DFT results

[HISS] Mg6Ir2Rh, (0001) film, about 8 Å thick (on the ordered crystal's own axes), with Ag for the outermost Mg: calculated energy band gap = 0.0 eV
[SCAN+rVV10] Ag6SiSO8 [I41/amd] (remark: doubtful: it includes the strain energy of another functional's geometry): ΔHf = -1.1 eV/atom
[PET-OMat-S (machine-learned potential)] PtCo2Rh3Al6 [Cmmm]: B0 = 181 GPa
[r2SCAN] SrHfO3 [R-3]: unit-cell parameter a = 5.634 Å, c = 16.09 Å
[PBEsol] LaAu2AgAl2 [P-3m1], neutral C interstitial, 24-atom cell (remark: doubtful: it relaxed to a cell whose proportions differ from the given one's by over 8%): density of states within about 0.4 eV of the Fermi energy = 0.426 states/eV per atom
[HSE06] Sc4O [Cmce], (110) surface, 8.4 Å film: calculated energy band gap = 0.0 eV
[r2SCAN] Nb5Te4 (101) surface [I4/m], 6.8-Å-thick slab: mean nearest-neighbor separation = 2.744 Å, z_max − z_min of the slab's atomic positions = 5.768 Å, minimum nearest-neighbour distance = 2.683 Å
[HSE06] Mn6Ge2P (10-10) surface [P-62m], 16.4-Å-thick slab: calculated energy band gap = 0.0 eV
[r2SCAN] L12 Ni3Sn [Pm-3m], Lu substituting for Sn, 1 in 8: substitution energy E_sub = -0.5 eV
[rev-vdW-DF2] Sb8Te3 [C2/m], neutral antimony vacancy (VSb) (site 2 of 4), supercell of 33 atoms: density of states within about 0.4 eV of the Fermi energy = 0.301 states/eV per atom
[HISS] Y2ZnMnO6 [C2/m], neutral O interstitial, 40-atom cell: calculated widest band gap in the vicinity of the Fermi level = 2.772 eV, calculated E_LUMO − E_HOMO = 2.772 eV, total spin moment per cell = 14 μ_B, largest local spin magnetic moment μ_spin = 2.761 μ_B
[DD-r2SCANH] TaO2F [Ima2], tantalum-site vanadium, 1 of 8 replaced: calculated widest band gap in the vicinity of the Fermi level = 4.312 eV, calculated E_LUMO − E_HOMO = 4.312 eV; vs expt.: undoped TaO2F (perovskite-type with empty A site, Pm-3m): band gap 4.1 eV (powder, diffuse reflectance)
[MACE-MPA-0 (machine-learned potential)] hexagonal Co3N, nitrogen-site phosphorus (PN), 1 of 6 replaced: substitution energy E_sub = -0.3 eV
[PBEsol] Al5Sb3Se3 [Pmm2]: electron effective mass m* = 0.20 m0
[vdW-DF2] CaPd2NiGa4 [R-3m], palladium-site copper (CuPd), 1 of 8 replaced: density of states within about 0.4 eV of the Fermi energy = 0.382 states/eV per atom
[vdW-DF-cx] MoP [P-6m2]: density of states within about 0.4 eV of the Fermi energy = 0.409 states/eV per atom